DFT results

crystal & space group & case & functional & remark & calculated bandgap [eV] & observed \\
\hline
Bi$_2$O$_2$Te & I4/mmm & +1% strain applied along the [110] axis & MS2 & - & 0.00 & - \\
Sr$_2$CdGeN & P2$_1$/m & -2% biaxial strain parallel to (001) & HSE06 & - & 0.00 & - \\
TiCuAg & P6/mmm & - & TM & - & 0.00 & - \\
C18H22Al2O4Se2 & P-1 & at 1 GPa & TASK & - & 4.34 & - \\
Bi$_2$WO$_6$ & Aea2 & - & HSE06 & - & 3.08 & - \\
RbKCdO$_2$ & I4mm & +3% biaxial (001) strain at constant perpendicular cell length & mBEEF & - & 2.10 & - \\
Au$_4$Ge & I$\bar{4}$2m & using the Au$_4$Si cell parameters & HSE06 & - & 0.00 & - \\
CaNiO$_2$ & P4/mmm & external pressure of 8 GPa & HSE06 & doubtful & 1.57 & - \\
C$_{12}$H$_{24}$N$_2$Se$_2$ & P$\bar{1}$ & - & HSE06+D3 & - & 2.48 & - \\
Ba$_3$NiRu$_2$Ir$_3$As$_6$ & F222 & - & PBEsol & - & 0.00 & - \\
CeZnMg & P6$_3$/mmc & - & HSE06 & - & 0.00 & - \\
RbLiHgSe$_2$ & I$\bar{4}$m2 & - & r2SCAN & - & 1.17 & - \\
LiCrTe$_2$ & P$\bar{3}$m1 & collinear up-up-down state & PBE0 & - & 1.14 & - \\
ScGeBiTe$_4$ & - & nanosheet, under an in-plane biaxial strain of +1% & HSE06 & - & 1.22 & - \\
CsK2Ag3C6 & C2/m & on the lattice of RbK2Ag3C6 & evGW@r2SCAN & - & 4.78 & - \\
chalcopyrite AgAlS2 & I-42d & +1% biaxial strain in the (100) plane & HSE06 & - & 3.14 & unstrained AgAlS2 (I-42d): band gap = 3.13 eV (single crystal, room-temperature gap) \\